Task: estimate the r2SCAN+rVV10 result for IrMoO5 in #2.
Answer: enthalpy of formation -1.58 eV atom⁻¹

Task: estimate the DFT-r2SCAN result for Y3MgSn2 in #162.
Answer: V/N 28.3 Å^3/atom

Q: What does r2SCAN+rVV10 give for InSb in #51?
A: The enthalpy of formation is -0.06 eV atom⁻¹.
As measured, InSb (F-43m) has a formation enthalpy of -30.5 kJ/mol, or -0.158 eV/atom.

Task: estimate the DFT-HSE06 result for ZrF4 in #14.
Answer: calculated min. direct gap 7.88 eV and calculated energy gap including spin-orbit interaction 7.83 eV

Q: What does LAK give for Cs2RbK6P3 in #164?
A: The net magnetic moment μ is 0.00 μB/atom.

Task: estimate the r2SCAN+rVV10 result for Y2Mn3P4 in #12.
Answer: V/N 20.1 Å^3/atom

Q: What does DFT-HSE06 give for La5P3Te in #160?
A: The net magnetic moment μ is 0.00 μB/atom.

Task: estimate the r2SCAN+U result for Cu4FeGaRh4O11 in #156.
Answer: crystal density 6.64 g/cc and signed distance to the hull of all other phases (positive above) 35 meV atom⁻¹

Q: What does r2SCAN+U give for CaF2 in #162?
A: The calculated band gap is 7.56 eV.
Experimentally, CaF2 (Fm-3m) has a band gap of 12.1 eV (bulk).

Q: What does r2SCAN+U give for Zn7Fe2O10 in #160?
A: The shear elastic modulus is 48 GPa and the E is 131 GPa.

Q: What does DFT-r2SCAN give for InNbO3 in #61?
A: The V/N is 15.2 Å^3/atom.

Task: estimate the r2SCAN+U result for Ti4O5 in #87.
Answer: enthalpy of formation -2.90 eV atom⁻¹